Calculated properties

CeMgZr₃N₆ (cerium magnesium zirconium nitride) [R3m, No. 160], (10-10) face by DFT-r2SCAN (remark: may be polar) => surface energy 1.70 J/m²
LaO₆ScSrZr [Pc, No. 7] by r²SCAN, of the electrons alone, at long wavelengths => birefringence 0.022, refractive index 2.101
Cr-Ir compound CrIr₃ [P6₃/mmc, No. 194] by DFT-r2SCAN => density 19.08 g/cm³, energy above competing phases 42 meV/atom, cohesive energy 6.40 eV/atom, states at Fermi level 0.66 per eV per atom
(-1 1 1)-oriented Br₁₄H₈N₂S₂₀ThW₆ surface [P-1, No. 2] by band alignment (HSE06, as a correction to r²SCAN+rVV10) => limiting margin for splitting neutral water by HSE06 at the most stable face 0.57 eV
La₄N₄OY [C2/m, No. 12] by r²SCAN+rVV10 => shear modulus 77 GPa, Young's modulus 196 GPa
Ni-Pt-Sn compound NiPt₂Sn₆ [P-3m1, No. 164] by DFT-r2SCAN => shear modulus 30 GPa, Young's modulus 82 GPa
O₆Rb₃ScTe [R-3c, No. 167] by DFT-r2SCAN => net moment 0.00 μB per atom
BaHgZn3Te5 [P213] by r²SCAN+rVV10 => energy of formation -0.71 eV per atom
InGaAl2Te6 [P21] by DFT-HSE06 => energy of formation -0.50 eV per atom
BS [R-3m], interstitial H by r²SCAN+rVV10, against HSE06's band edges (remark: relaxed again to a c axis 15% shorter than its try's) => defect's donor level, below the conduction-band bottom 1.40 eV, defect's acceptor level, above the valence-band top 1.64 eV, defect's deepest level, from the nearer band edge 1.40 eV, formation energy of interstitial H⁺ at the valence-band top 1.44 eV
RbNbO3 [Pm-3m] by r²SCAN+rVV10 => computed least direct gap 2.39 eV
Zn(HF)F₂·H₂O [Cmc2₁, No. 36] by HSE06+D3 => computed least direct gap 6.79 eV, density 3.08 g/cm³
gold(I) iodide (AuI) [Cmcm, No. 63] by rev-vdW-DF2 => volume 31.2 Å³ per atom [measured: AuI (P42/ncm): volume = 32.48 Å³/atom (diffraction)]
nickel trialuminide (NiAl₃) [C2/m, No. 12], (0 0 1) face, ISPIN = 1 by DFT-r2SCAN => work function 4.39 eV
CsHf₂S₆Sc₅Se₆ [C2/m, No. 12] by r²SCAN+rVV10 => shear modulus 20 GPa, Young's modulus 51 GPa
ZnSnO2 [Pnnm] by DFT-r2SCAN => shear modulus 20 GPa, Young's modulus 52 GPa
CoBeSi [Pnma] by DFT-r2SCAN => volume 10.8 Å³ per atom
(0 0 1)-oriented As₅Si₇V₆ surface [Cmm2, No. 35], slab: large by RPBE => adsorption energy of H by RPBE -0.21 eV, adsorption energy of S by RPBE -0.73 eV, adsorption energy of H less that of S by RPBE 0.52 eV
RhTaO₄ (rhodium tantalum oxide) [Cmmm, No. 65] by DFT-HSE06 => computed band gap 1.21 eV
La₃SiTe₂ [C2/c, No. 15] by r²SCAN+rVV10 => bulk modulus 59 GPa
Ag2MgGeO4 [C2/m] by DFT-r2SCAN => energy of formation -1.54 eV per atom
La₄Pd₂ThTe₈ (lanthanum palladium thorium telluride) [Pm, No. 6] by r²SCAN+rVV10 => shear modulus 19 GPa, Young's modulus 52 GPa
Be2TeSe [I-42d] by DFT-HSE06 => computed least direct gap 2.93 eV
CsGe₂Ir₄ReSc [P4/mmm, No. 123] by DFT-r2SCAN => energy of formation -0.35 eV per atom